DFT results

In experiments on RuAl (Pm-3m), the shear modulus is 106 GPa (polycrystal, experimental column of Table 8), the Young's modulus is 271 GPa (polycrystal, experimental column of Table 8) and the Poisson's ratio is 0.28 (polycrystal, experimental column of Table 8). When B2 ruthenium monoaluminide (Pm-3m) is calculated with B3LYP, the isotropic shear modulus is 92.4 GPa, the E_iso is 241 GPa, the polycrystalline Poisson's ratio ν is 0.305, the elastic constant C11 is 314 GPa, the elastic constant C12 is 153 GPa and the elastic constant C13 is 153 GPa.
When tetragonal zirconium silicon sulfide (ZrSiS) (P4/nmm) is calculated with LAK, the isotropic shear modulus is 88.1 GPa, the E_iso is 213 GPa, the polycrystalline Poisson's ratio ν is 0.212, the elastic constant C11 is 269 GPa, the elastic constant C12 is 64.3 GPa and the elastic constant C13 is 79.5 GPa.
Measurements on MnF2 (P42/mnm) find a shear modulus of 31.65 GPa (rutile, 300 K, Hill average of single-crystal constants, pulse ultrasonic), a Poisson's ratio of 0.346 (rutile, 298 K, Hill average from single-crystal elastic constants, ultrasonic pulse), a C11 of 101.9 GPa (295 K, average of earlier room-temperature measurements), a C12 of 78 GPa (rutile, single crystal, resonance frequency) and a C13 of 70.9 GPa (295 K, average of earlier room-temperature measurements). We ran rVV10 on rutile MnF2 (P42/mnm) and found that its isotropic shear modulus is 23.8 GPa, its E_iso is 65.6 GPa, its polycrystalline Poisson's ratio ν is 0.381, its elastic constant C11 is 99.2 GPa, its elastic constant C12 is 87.2 GPa and its elastic constant C13 is 76.7 GPa.
When cubic scandium(III) fluoride (ScF3) (Pm-3m) is calculated with HSEsol, the isotropic shear modulus is 45.2 GPa, the E_iso is 118 GPa, the polycrystalline Poisson's ratio ν is 0.308, the elastic constant C11 is 269 GPa, the elastic constant C12 is 19.5 GPa and the elastic constant C13 is 19.5 GPa.
When rock-salt strontium monotelluride (Fm-3m) is calculated with RPBE, the isotropic shear modulus is 18.7 GPa, the E_iso is 46.1 GPa, the polycrystalline Poisson's ratio ν is 0.235, the elastic constant C11 is 64.6 GPa, the elastic constant C12 is 11.2 GPa and the elastic constant C13 is 11.2 GPa.
When cubic Cs2KMnF6 is calculated with B3LYP, the isotropic shear modulus is 16.4 GPa, the E_iso is 42.2 GPa and the polycrystalline Poisson's ratio ν is 0.284.
When NaBH4 (P42/nmc) is calculated with r²SCAN, the isotropic shear modulus is 12.8 GPa, the E_iso is 32.5 GPa and the polycrystalline Poisson's ratio ν is 0.266.
Measurements on Ni2SiO4 (Fd-3m) find a shear modulus of 106 GPa (spinel, single crystal, 298 K), a C11 of 366 GPa (spinel, single crystal, 298 K) and a C12 of 155 GPa (spinel, single crystal, 298 K). Measurements on Ni2SiO4 (olivine, Pnma) find a Poisson's ratio of 0.29 (single crystal, 298 K, Hill average of single-crystal constants, Brillouin scattering). When gamma-dinickel orthosilicate is calculated with vdW-DF3-opt2, the isotropic shear modulus is 90.6 GPa, the E_iso is 238 GPa, the polycrystalline Poisson's ratio ν is 0.314, the elastic constant C11 is 345 GPa, the elastic constant C12 is 147 GPa and the elastic constant C13 is 147 GPa.
When monoclinic NiSO4·H2O (C2/c) is calculated with rVV10, the isotropic shear modulus is 31.9 GPa, the E_iso is 82.9 GPa, the polycrystalline Poisson's ratio ν is 0.301, the elastic constant C11 is 172 GPa, the elastic constant C12 is 70.8 GPa and the elastic constant C13 is 43.8 GPa.
When hexagonal V2GeC (P63/mmc) is calculated with r2SCAN+rVV10, the isotropic shear modulus is 111 GPa, the E_iso is 281 GPa, the polycrystalline Poisson's ratio ν is 0.269, the elastic constant C11 is 308 GPa, the elastic constant C12 is 137 GPa and the elastic constant C13 is 154 GPa.
We ran MS2 on tetragonal zircon BiVO4 (I41/amd) and found that its isotropic shear modulus is 38.8 GPa, its E_iso is 105 GPa, its polycrystalline Poisson's ratio ν is 0.356, its elastic constant C11 is 199 GPa, its elastic constant C12 is 45.7 GPa and its elastic constant C13 is 90.5 GPa.
In the lab, Ta4AlC3 (P63/mmc) shows a shear modulus of 132 GPa (β, 413 MAX phase), a Young's modulus of 324 GPa (β, 413 MAX phase) and a Poisson's ratio of 0.23 (β). We ran LDA on Ta4AlC3 MAX phase and found that its isotropic shear modulus is 165 GPa, its E_iso is 409 GPa, its polycrystalline Poisson's ratio ν is 0.237, its elastic constant C11 is 483 GPa, its elastic constant C12 is 165 GPa and its elastic constant C13 is 161 GPa.